Computed values

Compound & Space group & System & Functional & Remark & Result & observed \\
\hline
(101) TaRu$_{2}$ surface & Pnma, No. 62 & - & DFT-r2SCAN & - & work function 4.38 eV & - \\
KFeF$_{3}$ & Cmmm, No. 65 & - & r²SCAN+U & - & shear modulus 26 GPa; Young's modulus 69 GPa & - \\
Zn(NH$_{3}$)CO$_{3}$ & Pna2$_{1}$, No. 33 & - & r²SCAN+rVV10 & - & formation energy -1.08 eV per atom & - \\
Ti2MoIr & Fm-3m & (210) surface & r²SCAN+rVV10 & - & work function 4.09 eV & - \\
(102) chalcopyrite CuBSe$_{2}$ surface & I-42d, No. 122 & - & RPBE & on (102), nearest to B and Se & barrier to splitting gaseous H2 in RPBE 0.91 eV; transition-state energy for splitting H2 in RPBE 0.91 eV & - \\
monoclinic LiYO2 & P21/c & - & DFT-r2SCAN & - & density 4.10 g/cm³; energy above competing phases 15 meV/atom; cohesive energy 6.00 eV/atom & LiYO2 (phase not stated): density 4.12 g/cm³ \\
SrLaAuSi3 & Fmmm & (111) surface & DFT-r2SCAN & - & work function 3.28 eV & - \\
Sn$_{3}$S$_{4}$ & P2$_{1}$/c, No. 14 & - & G0W0 with spin-orbit coupling & - & calculated band gap 1.46 eV & - \\
CaIrBe & P4/nmm, No. 129 & - & r²SCAN+rVV10 & the magnetic order is undecided & largest atomic moment 0.01 μB; magnetisation 0.02 T; size of the spin polarisation at Fermi level 1 % & - \\
(110) YMoN$_{3}$ surface & C2/c, No. 15 & - & DFT-r2SCAN & perhaps lowered by a distortion & surface energy 1.32 J/m² & - \\
Rb2Te2 & Pbam & - & r²SCAN+rVV10 & - & magnetic moment 0.00 μB per atom & - \\
Ca(OH)2 & P21/c & - & DFT-r2SCAN & - & magnetic moment 0.00 μB per atom & - \\
orthorhombic ZnSiN2 & Pna21 & face: (1 0 0), atoms: as cut & a search for surface states (r²SCAN) & - & calculated part of the gap that surface states fill 3.50 eV; calculated reach of filled surface states into the gap 1.30 eV; calculated reach of empty surface states into the gap 2.20 eV & - \\
Sc$_{2}$WC$_{2}$ & C2/c, No. 15 & - & DFT-r2SCAN & - & formation energy -0.57 eV per atom & - \\
(114) Ti$_{3}$Si$_{4}$ surface & Cmcm, No. 63 & - & DFT-r2SCAN & - & work function 4.28 eV & - \\
Ca3Zn2P4 & C2/m & - & HSE06 with spin-orbit coupling where it matters, averaged at 300 K, over all directions & - & mean hole mass in HSE06 0.32 mₑ & - \\
(110) Ti$_{3}$Ge surface & P4$_{2}$/n, No. 86 & - & DFT-r2SCAN & - & surface energy 1.80 J/m² & - \\
Zr$_{2}$Ni$_{3}$ & Fdd2, No. 43 & - & DFT-r2SCAN & - & volume 15.0 Å³ per atom & - \\
WAl31 & Pm-3m & - & DFT-r2SCAN & - & formation energy -0.01 eV per atom & - \\
HfNb2Mo & Fm-3m & (331) surface & DFT-r2SCAN & - & surface energy 2.33 J/m² & - \\
C6O2F4 & P21/c & Sb on C's site & the study of a defect in HSE06 (with r²SCAN+rVV10's lattice and size correction) & - & defect's donor level by HSE06, below the conduction-band bottom 2.30 eV; defect's deepest level by HSE06, from the nearer band edge 0.53 eV & - \\
CsPrHgSe3 & Cmcm & (011) surface & r²SCAN+rVV10 & - & surface energy 0.45 J/m² & - \\
low-cristobalite GaPO$_{4}$ & - & - & DFT-HSE06 & - & calculated band gap 6.61 eV & GaPO4 (P3121): band gap 7.1 eV \\
Y$_{16}$Mo$_{15}$PoO$_{48}$ & P-1, No. 2 & - & r²SCAN+U & - & volume 12.5 Å³ per atom & - \\
(0001) Rh$_{5}$B$_{4}$ surface & P6$_{3}$/mmc, No. 194 & - & DFT-r2SCAN & - & work function 4.58 eV & - \\
La28Pd11Pt & Cm & - & DFT-r2SCAN & - & volume 30.8 Å³ per atom & - \\
Cd$_{2}$Zn$_{2}$Te$_{3}$Se & C2, No. 5 & - & DFT-r2SCAN & - & shear modulus 19 GPa; Young's modulus 51 GPa & - \\
Nd2GeP & Cmcm & - & DFT-HSE06 & 4f levels left out & calculated band gap 0.00 eV & - \\
(110) stannite Ag$_{2}$ZnSnS$_{4}$ surface & - & - & DFT-r2SCAN & - & surface energy 0.47 J/m² & - \\
MgGeP$_{2}$ & I-42d, No. 122 & - & derived from HSE06, and from the study of doping limits (r²SCAN, against HSE06's band edges) & - & span between the two doping limits 1.54 eV & - \\
Sc$_{6}$Te$_{2}$Se & C2/m, No. 12 & - & r²SCAN+rVV10 & - & density 4.94 g/cm³; energy above competing phases 25 meV/atom; cohesive energy 4.69 eV/atom; states at Fermi level 0.57 per eV per atom & - \\
Ga2TeSe2 & I41md & - & DFT-HSE06 & - & calculated least direct gap 2.66 eV; calculated band gap with spin-orbit coupling 2.33 eV & - \\